rubidium metaphosphate (RbPO₃) (Pnma) was studied in r²SCAN, where its calculated bandgap equals 5.61 eV.
Within r²SCAN, C₂N₂PtZn (C2/c) is found to have a calculated bandgap of 0.45 eV.
Within r²SCAN, C₃GaTa₄ (P6₃/mmc) is found to have a calculated bandgap of 0.00 eV.
LiCaYF6 (I41/a) was studied in HSE, where its calculated bandgap equals 9.80 eV.
Within r²SCAN, AlCuFe₂ (F4̄3m) is found to have a calculated bandgap of 0.00 eV.
Within r²SCAN, Ca3InN3 (P63/m) is found to have a calculated bandgap of 0.90 eV.
BiSe₃Y (Pnma) was studied in HSE, where its calculated bandgap equals 1.79 eV.
ordered Cs₀.₂₅Li₀.₇₅N₃ (C2) was studied in r²SCAN, where its calculated bandgap equals 4.76 eV.
O₆RuSr₂Ti (P4/mbm) was studied in r²SCAN, where its calculated bandgap equals 0.00 eV.
LuAgOSe (Pmmn) was studied in r²SCAN+D4, where its calculated bandgap equals 1.32 eV.
Mo₃Na₂O₉ (P4/mmm) was studied in r²SCAN, where its calculated bandgap equals 0.00 eV.
Within HSE, O₆PbS₂ (R3̄) is found to have a calculated bandgap of 5.19 eV.
BaAg2GeS4 (I-42m) was studied in an optimally tuned hybrid with spin-orbit coupling, where its calculated bandgap equals 2.06 eV. Measurements on it find a band gap of 2.12 eV (tetragonal).
Within GGA-PBE, Na13Hg5 (I4/m) is found to have a calculated bandgap of 0.00 eV.
Within HSE, S₃SnSr (Pnma) is found to have a calculated bandgap of 1.60 eV.
Al₈MgMn₄ (I4/mmm) was studied in r²SCAN, where its calculated bandgap equals 0.00 eV.
Within r²SCAN+rVV10, La2ThSnSe3 (Cc) is found to have a calculated bandgap of 0.27 eV.
Within HSE, Mg2NCl (R-3m) is found to have a calculated bandgap of 3.65 eV.
Within GGA-PBE, ordered Ba₀.₅Sr₀.₅O (P6₃/mmc) is found to have a calculated bandgap of 2.92 eV.
AgBrF₄ (I4/mcm) was studied in HSE, where its calculated bandgap equals 3.32 eV.
Within r²SCAN, Ruddlesden-Popper O₄Sr₂Zr is found to have a calculated bandgap of 3.77 eV.
Within DD-r²SCANH with spin-orbit coupling, AgCl₂Cs (Cmcm) is found to have a calculated bandgap of 5.39 eV. Measurements on it find an optical gap of 4.17 eV (powder, UV-vis spectrum).
Within r²SCAN, CaO₃Re (R3̄) is found to have a calculated bandgap of 1.86 eV.
Within HSE, ordered Rb₀.₅K₀.₅BiO₂ (C2) is found to have a calculated bandgap of 2.91 eV.